| crystal | space group | system | lab value | method | atomic volume [Å³/atom] |
|---|---|---|---|---|---|
| B2 CoAl | - | at 6 gigapascals | - | MEAM (force field) | 11.3 |
| Zn₄SSe₂Te | P3m1, #156 | - | - | PET-OMAD-S (machine-learned potential) | 22.9 |
| Pt₃Cd₃Ga₂ | Pmm2, #25 | -0.8% axial strain in the [001] direction | - | PET-OMat-S (machine-learned potential) | 18.7 |
| OsSe₂ | Pnnm, #58 | - | OsSe2 (Pa-3): volume 17.52 Å³/atom (diffraction) | GGA-PBE | 19.6 |
| LiC6 | P6/mmm | +3% biaxial strain in the (0001) plane | - | rSCAN | 8.8 |
| cubic LaAlO₃ | - | - | volume 11.08 Å³/atom (diffraction) | r²SCAN | 10.8 |
| TaMo₃S₅Te₃ | Pm, #6 | (001) plane strained biaxially by -3.6% | - | PBE+D3(BJ) | 18.9 |
| WCo₃PtNi₃ | P4̄m2, #115 | - | - | GGA-PBEsol | 11.5 |
| Sr2CaCr2O7 | Cmcm | - | - | PBE+U | 12.4 |
| In₂O₃ | R3̄m, #166 | - | In2O3 (R-3c): volume 12.61 Å³/atom (diffraction) | PET-OMAD-S (machine-learned potential) | 26.4 |
| hexagonal La2O3 | P-3m1 | -0.75% uniaxial strain along [1-100] | unstrained La2O3 (Ia-3): volume 18.62 Å³/atom (diffraction) | GGA-PBEsol | 15.9 |
| As2AlB3N6 | P3m1 | at 8 GPa | - | GFN1-xTB (tight binding) | 9.5 |